Simulation summary

* Al2In4P5As [P3m1, #156], (0001) plane strained biaxially by -1.6%: PBEsol volume 23.6 Å³/atom
* Hf3Mg5 [I4/mmm, #139]: r2SCAN volume 21.6 Å³/atom
* AlBaGeH [P3m1, #156], uniaxially strained by +1.5% along [0001]: LDA volume 20.3 Å³/atom [measured: unstrained AlBaGeH (P3m1): volume 21.32 Å³/atom (300 K, diffraction)]
* BAl4P4As [R3m]: HSE06 volume 19.2 Å³/atom
* Ir2Ti4Si3Ge [Cm, #8]: r2SCAN volume 14.8 Å³/atom
* Zn6STe5 [P3m1, #156]: HSE06 volume 27.4 Å³/atom
* AlBi2S4I [C2/m, #12]: r2SCAN volume 26.5 Å³/atom
* PtPb4Se2Te3 [I4mm, #107]: r2SCAN volume 29.8 Å³/atom
* BiY4Te3 [Cmmm, #65]: PET-MAD-S 1.6 (machine-learned potential) volume 29.8 Å³/atom
* ZrMnPd6 [P4/mmm]: r2SCAN volume 15.5 Å³/atom
* Al3Ga4As7 [R3, #146], at 2 gigapascals: GFN1-xTB (tight binding) volume 22.3 Å³/atom
* Sn4AgAu3 [R3, #146]: LDA volume 20.9 Å³/atom
* Ca2CoPt3 [R-3m]: r2SCAN (remark: not the ground state) volume 18.0 Å³/atom
* rubidium azide [R-3m, #166]: LDA volume 21.0 Å³/atom
* ZrCo2Si2 [I4/mmm, #139]: LDA volume 12.8 Å³/atom
* Al4NP2Sb [P3m1, #156]: mBEEF volume 19.6 Å³/atom
* Al2CoNi2Nb [Pmma, #51]: PBEsol volume 12.3 Å³/atom
* TiBi [P63/mmc], started as P63/mmc: MACE-MPA-0 (machine-learned potential) volume 23.5 Å³/atom
* As4Se2S3 [C2/c]: LDA volume 23.1 Å³/atom
* Be2PbS3 [P-3m1]: r2SCAN volume 16.4 Å³/atom
* NaCa3Ta4N8 [R-3m], -1.5% uniaxial strain along [11-20]: r2SCAN volume 11.9 Å³/atom
* AlZnV4C2 [P-6m2, #187], uniaxially strained by +3% along [1-100]: r2SCAN+D3(BJ) volume 11.8 Å³/atom
* BaAl2NbO6 [I-42m]: CHGNet 0.3.0 (machine-learned potential) volume 11.1 Å³/atom
* PuSi2 [P6/mmm]: PBEsol (remark: not the ground state) volume 17.8 Å³/atom [measured: PuSi2 (I41/amd): volume 17.99 Å³/atom (diffraction)]